DFT results

RuNb2O5 in P-1 | DFT-r2SCAN | volume 14.0 Å³ per atom
Te2SO3 in Pmn21 | r²SCAN+rVV10 | volume 19.0 Å³ per atom
BaCrSb in P4/nmm | r²SCAN+rVV10 | volume 30.0 Å³ per atom
KTc4O8 in C2/m | DFT-r2SCAN | volume 11.7 Å³ per atom
FeNbO2F4 in Pc | r²SCAN+U+rVV10 | volume 13.2 Å³ per atom
Be4SiO3N2 in Cmc21 | DFT-r2SCAN | volume 7.5 Å³ per atom
Ga3Te2 in P-3m1 | r²SCAN+rVV10 | volume 28.2 Å³ per atom
MgSiO2(TeO3) in Pbcn | r²SCAN+rVV10 | volume 14.6 Å³ per atom
ZrWO4 in Pmn21 | DFT-r2SCAN | volume 12.0 Å³ per atom
AuGeNbO5 in Pbca | DFT-r2SCAN | volume 11.4 Å³ per atom
MoH2F8 in Cmc21 | r²SCAN+rVV10 | volume 11.5 Å³ per atom
K2CuCl4 in P42/mnm | r²SCAN+U | volume 29.5 Å³ per atom
Zn2VO(PO4)2 in I4cm | r²SCAN+U | volume 12.9 Å³ per atom [measured: volume = 12.85 Å³/atom (293 K, diffraction)]
BiGeSe4 in C2/m | r²SCAN+rVV10 | volume 29.6 Å³ per atom
TiTa2O6 in C2/m | r²SCAN+U | volume 11.5 Å³ per atom
CaPtOF2 in Pmn21 | DFT-r2SCAN | volume 13.3 Å³ per atom